First-principles data

In2GaAsSb2 [Imm2], (010) surface, 13.5 Å film / DFT-r2SCAN / ionization potential 4.64 eV
rhombohedral MoS2, 2D sheet, 2 layers / PBE+D3(BJ) (remark: doubtful) / ionization potential 5.42 eV [experiment: MoS2 (2H monolayer, P63/mmc): ionisation energy 6.02 eV (monolayer, UPS)]
rhombohedral Ga2TeSe [No. 160], 2D sheet, 1 layer / DFT-r2SCAN (remark: doubtful) / ionization potential 5.33 eV
LiNbO3-type LiTaO3(11-20) slab, 10.4 Å film / TPSS / ionization potential 6.66 eV